Simulation summary

fct FePt | HSE03 | magnetic moment per atom 1.80 μB/atom [measured: net moment 1.7 μB/atom]
Co$_{2}$Au$_{2}$InSb (space group P$\bar{6}$m2) | DFT (LDA) | magnetic moment per atom 0.12 μB/atom
Ag7Co3 (space group C2/m) | DFT-HSE06 | magnetic moment per atom 0.62 μB/atom
FeIr$_{2}$Ga (space group Fm$\bar{3}$m), 6 GPa | DFT-PBEsol | magnetic moment per atom 1.05 μB/atom
Sc$_{4}$ZrFe$_{5}$ (space group P4/mmm), 6 GPa | DFT-HSE06 (remark: doubtful) | magnetic moment per atom 0.85 μB/atom
CrRh3 (space group Pm-3m), +3.6% uniaxial strain along [111] | LAK | magnetic moment per atom 0.45 μB/atom
RuMnIr$_{6}$ (space group P4/mmm) | DFT-PBEsol | magnetic moment per atom 0.00 μB/atom
TiReS$_{4}$ (space group P$\bar{3}$m1), 4 GPa | DFT (LDA) | magnetic moment per atom 0.02 μB/atom